Computed values

- HfW$_3$Si$_5$ [Cm, No. 8]: r2SCAN crystal density 10.84 g/cm3, mean distance to the closest neighbouring atom 2.560 Å, unit-cell parameter a 8.962 Å, lattice parameter b 3.305 Å, lattice constant c 9.365 Å, ∠(a, c) of the conventional cell 105.9 degrees
- SrSe [Fm$\bar{3}$m, No. 225], at the lattice parameters of SrS: r2SCAN calculated smallest valence-to-conduction band gap at the same k-point 2.998 eV; vs measured: unstrained SrSe (Fm-3m): smallest direct gap = 4.47 eV (single crystal, optical spectra)
- Cu2O [Pn-3m]: PBE direction-averaged hole mass m$_h$ (harmonic mean) 0.416 m0; vs measured: hole mass = 0.66 m_e (cuprite, cyclotron resonance)
- V$_3$NbO$_8$ [P2/m, No. 10], sheared by +2.4% between the [100] and [010] axes: PBEsol mean distance to the closest neighbouring atom 1.906 Å, shortest O–X distance (X in the first shell) 1.827 Å, distance from oxygen to the furthest atom in its first coordination sphere 2.089 Å
- Cu2AlGaO4 [P-3m1]: MACE-MPA-0 (machine-learned potential) Voigt–Reuss–Hill shear modulus 64.24 GPa, VRH Young's modulus 168.8 GPa, single-crystal elastic constant C11 232.9 GPa, single-crystal elastic constant C12 79.46 GPa, single-crystal elastic constant C13 86.82 GPa, single-crystal elastic constant C33 445.0 GPa
- SnZnO$_3$ [R32, No. 155], P = 5 GPa: PBE volume 11.7 Å^3/atom
- Hf3ZrO8 [C2/c]: SevenNet-l3i5 (machine-learned potential) volume 11.4 Å^3/atom
- RhCs$_2$Cl$_3$I$_3$ [R3m, No. 160]: PBEsol (remark: doubtful: the smearing may have much effect on the result) spin polarisation in the vicinity of the Fermi level -59.00 %, maximum local spin moment 0.412 Bohr magnetons
- ZrHfCaSrO$_6$ [F$\bar{4}$3m, No. 216], P = 3 GPa: r2SCAN calculated smallest valence-to-conduction band gap at the same k-point 4.100 eV
- Sn$_2$Ge$_5$Si [I$\bar{4}$2m, No. 121], biaxially strained by +2% in the (001) plane: PET-OMAD-S (machine-learned potential) elastic strain energy 5.222 meV/atom, half-trace of the in-plane stress tensor (compression negative) 1.645 GPa
- TaCoNi8Al2 [P4/mmm]: PBE volume 11.6 Å^3/atom
- Al$_6$TaNb [P4/mmm, No. 123], P = 16 GPa: LDA D(E) averaged from about 0.2 eV below to about 0.2 eV above E$_F$ 0.136 states/eV per atom